Calculated properties

compound, space group, case, method, remark, result, lab value
La3AgSiS7, P63, -, r²SCAN+rVV10, -, calculated density 4.72 g/cm^3; E_compound − E_competing phases -34 meV atom⁻¹; cohesive energy (E_coh) 5.40 eV/atom, -
BaNi2Sb2, C2/m, -, r²SCAN+rVV10, -, formation energy from the elements -0.61 eV/atom, -
CaLaMg, P4/nmm, -, r²SCAN+rVV10, the magnetic order is undecided, largest atomic magnetic moment 0.16 Bohr magnetons; volume magnetization μ_0M 0.00 T; spin polarization ratio at the Fermi energy (absolute value) 0.00 %; energy of the lowest non-ferromagnetic order relative to the ferromagnetic state 0.0 meV per magnetic atom, -
Hf15Ti16FeAl16, P-3m1, -, DFT (r2SCAN), -, magnetic moment per atom 0.00 μ_B/atom, -
ScInTe3, R3m, -, r²SCAN+rVV10, -, V/N 33.0 Å³ per atom, -
PbInO2, R-3m, (01-15) surface, DFT (r2SCAN), perhaps lowered by a distortion, surface energy σ 0.50 J m-2, -
L21 YAg2In, -, -, DFT (r2SCAN), -, magnetic moment per atom 0.00 μ_B/atom, -
Sc2O2S, P63/mmc, -, r²SCAN+D4, -, magnetic moment per atom 0.00 μ_B/atom, -
Pd4Au3Sn, I4/mmm, -, DFT (r2SCAN), -, calculated energy band gap 0.00 eV, -
Ba3V2O7, I4/mmm, -, DFT (r2SCAN), -, calculated density 6.29 g/cm^3; E_compound − E_competing phases 56 meV atom⁻¹; cohesive energy (E_coh) 5.90 eV/atom, -
FeCo10B3, Fm-3m, interstitial B, DFT (r2SCAN), -, binding energy (BE) of one additional B atom -0.10 eV; effective volume of one added boron atom -0.2 Å3; ΔM_tot of the cell on adding one B atom -5 Bohr magnetons, -
Y2Ir2Si, C2/c, fluorine interstitial defect, DFT (r2SCAN), -, binding energy (BE) of one additional F atom 4.11 eV; effective volume of one added fluorine atom 9.5 Å3; ΔM_tot of the cell on adding one F atom 0.00 Bohr magnetons, -
Ta5W4(211) surface, I4/mmm, -, r²SCAN+rVV10, -, surface energy σ 3.67 J m-2, -
Li2SiO3 (lithium metasilicate), Cmc2_1, -, DFT (r2SCAN), -, V/N 9.8 Å³ per atom, "volume 9.83 Å³/atom (298 K, diffraction)"
Ni2CrSe4, Imma, -, DFT (r2SCAN), -, largest atomic magnetic moment 2.75 Bohr magnetons; volume magnetization μ_0M 0.21 T; spin polarization ratio at the Fermi energy (absolute value) 56 %; energy of the lowest non-ferromagnetic order relative to the ferromagnetic state 18 meV per magnetic atom, -
Tb3Co2Ge4, C2/m, -, DFT (r2SCAN), -, calculated density 8.65 g/cm^3; E_compound − E_competing phases 16 meV atom⁻¹; DOS at the Fermi level 0.46 per eV per atom, -
Nb2RuB2, P4/mnc, carbon interstitial defect, DFT (r2SCAN), -, binding energy (BE) of one additional C atom -0.85 eV; effective volume of one added carbon atom 6.7 Å3; ΔM_tot of the cell on adding one C atom 0.00 Bohr magnetons, -
LiZr4Te8, C2/m, -, DFT (r2SCAN), -, magnetic moment per atom 0.00 μ_B/atom, -
Mg2GeO4, Pnma, -, a search for surface states (r²SCAN), -, calculated band gap of the surface at the semilocal level 4.22 eV, -
K16Na16GeO3(TeO3)15, P3, -, DFT (r2SCAN), -, calculated density 3.59 g/cm^3; E_compound − E_competing phases 56 meV atom⁻¹; cohesive energy (E_coh) 3.73 eV/atom, -
Sr3Sn5, Cmcm, interstitial S, DFT (r2SCAN), -, binding energy (BE) of one additional S atom 0.98 eV; effective volume of one added sulfur atom 33.6 Å3; ΔM_tot of the cell on adding one S atom 0.00 Bohr magnetons, -
PaPt3(10-10) surface, P6_3/mmc, -, DFT (r2SCAN), -, surface energy σ 1.61 J m-2, -
wolframite-type scandium niobate, -, -, "G0W0@r²SCAN, before the exciton", -, calculated fundamental gap from G0W0 without electron–hole interaction 5.48 eV, -
Ca3P2 (calcium phosphide), C2/m, -, hybrid DFT (HSE06), -, "calculated smallest direct band-gap energy E_g,dir 2.56 eV", -
AlSnO(BO3), Pnma, -, hybrid DFT (HSE06), -, calculated energy band gap 3.74 eV, "band gap 3.73 eV (powder, UV/Vis diffuse reflectance)"
Y5Si4(100) surface, P2_1/c, -, DFT (r2SCAN), "on (100), next to Si and Y, at a higher saddle than the lowest, with the bond at 2.06 Å", r²SCAN transition state energy for dissociative chemisorption of N2 0.028 eV, -
MnNi4Zn3, R-3m, (01-18) surface, "PET-MAD, on structures that it relaxed and DFT didn't", "on (01−18), with the saddle 0.95 eV below the gas", activation energy for dissociative chemisorption of H2S(g) (ML potential energies and geometries) 0.00 eV, -
c-indium oxide, -, -, r²SCAN+rVV10, -, calculated energy band gap 1.65 eV, band gap 2.8 eV (cubic)
Cd5SeS4, R3m, -, "derived from HSE06, and from the study of doping limits (r²SCAN+rVV10, against HSE06's band edges)", -, separation of the n-type and p-type Fermi-level pinning energies 2.65 eV, -
LaCO, C2/m, -, hybrid DFT (HSE06), -, calculated energy band gap 4.34 eV, -
Sr3LaNb3O12, R3, neutral Nb vacancy, DFT (r2SCAN), -, change in net magnetic moment per vacancy 1 Bohr magnetons, -
BaSc2O2, I4/mmm, temperature: 1200, "PET-MAD corrected by r²SCAN+rVV10, by classical dynamics at 300 K", -, linear thermal expansion coefficient at 300 K from molecular dynamics with a DFT-corrected potential 12.5 ppm/K, -